Computed values

MgIn$_{2}$AlSn$_{2}$ (Ibam, orthorhombic) | r2SCAN meta-GGA | volume: 25.1 Å³/atom
Rh$_{2}$Ni$_{2}$AsP (P4mm, tetragonal) | PET-OMat-S (machine-learned potential) | volume: 12.7 Å³/atom
La$_{2}$Pt$_{2}$Mg (P4/mbm, tetragonal) | DFT-LDA | volume: 23.2 Å³/atom
SnGePb$_{5}$Si (P222, orthorhombic) | DFT (PBEsol) | volume: 34.9 Å³/atom
Ti3Fe5RuSi3 (Imm2) | r2SCAN+rVV10 | volume: 11.5 Å³/atom
Ti3TaCo4Si4 (Pmm2) | HSE06 hybrid DFT | volume: 12.8 Å³/atom
Fe$_{6}$CoNi$_{5}$Pt$_{2}$ (Amm2, orthorhombic) | EAM (force field) | volume: 11.5 Å³/atom
Cu$_{2}$GeO$_{3}$ (Cc, monoclinic) | r2SCAN+D3(BJ) | volume: 12.2 Å³/atom
In$_{2}$GaS$_{4}$ (P2$_{1}$/m, monoclinic) | rev-vdW-DF2 | volume: 21.3 Å³/atom
TaV4S8 (C2/m) | PET-OMat-S (machine-learned potential) (remark: doubtful: it relaxed to a cell whose proportions differ from the given one's by over 8%) | volume: 17.0 Å³/atom
Ag$_{5}$Al$_{4}$ (I4/mmm, tetragonal) | r2SCAN meta-GGA | volume: 16.4 Å³/atom
VPd$_{3}$Cu$_{2}$ (P4/mmm, tetragonal) | r2SCAN+SOC | volume: 13.5 Å³/atom
ScIrGa2 (Cmcm) | DFT (PBEsol) | volume: 16.4 Å³/atom
InGa$_{2}$S$_{4}$ (Pm, monoclinic) | rev-vdW-DF2 | volume: 20.5 Å³/atom
Rh$_{4}$NiPdZn$_{6}$ (I4/mmm, tetragonal) | DFT (PBEsol) | volume: 13.0 Å³/atom
PuCoC$_{2}$ (Amm2, orthorhombic) | PET-OMat-S (machine-learned potential) | volume: 12.2 Å³/atom
BaCoNiP$_{2}$ (I$\bar{4}$m2, tetragonal) | DFT (PBEsol) | volume: 17.4 Å³/atom
Sc$_{5}$S$_{2}$ (C2/c, monoclinic) | MACE-MPA-0 (machine-learned potential) | volume: 20.1 Å³/atom
Bi$_{2}$C$_{3}$N$_{6}$ (R$\bar{3}$c, rhombohedral) | MACE-MPA-0 (machine-learned potential) | volume: 17.7 Å³/atom
Y2Sc4InGaC2 (I4/mmm) | r2SCAN meta-GGA | volume: 20.0 Å³/atom
LaRhGe (I4$_{1}$md, tetragonal) | DFT (PBEsol) | volume: 22.0 Å³/atom
Zn4SiGe3As8 (C2) | r2SCAN meta-GGA | volume: 22.4 Å³/atom
Ca$_{2}$MnBr$_{6}$ (C2/m, monoclinic) | rVV10 | volume: 30.4 Å³/atom
AgAsO$_{3}$ (C2/m, monoclinic) | DFT (PBEsol) | volume: 12.2 Å³/atom; vs lab value: AgAsO3 (Pca21): volume 13.57 Å³/atom (diffraction)